DFT results

GeVCSn (No. 156) was studied in PET-OMat-S (machine-learned potential), where its atomic volume equals 18.6 Å3/atom.
Ta<sub>3</sub>Ru<sub>2</sub> (No. 123) (pressure: 4.5 GPa) was studied in PBEsol, where its atomic volume equals 15.6 Å3/atom.
In the lab, Ta (Im-3m) at ambient pressure shows a volume of 18.01 Å³/atom (diffraction). Ta (tantalum) (No. 229) (pressure: 8 GPa) was studied in PBEsol, where its atomic volume equals 17.0 Å3/atom.
Within MACE-MPA-0 (machine-learned potential), SnGeSi<sub>2</sub>O<sub>8</sub> (No. 5) (biaxially strained by +2.4% in the (001) plane) is found to have an atomic volume of 17.4 Å3/atom.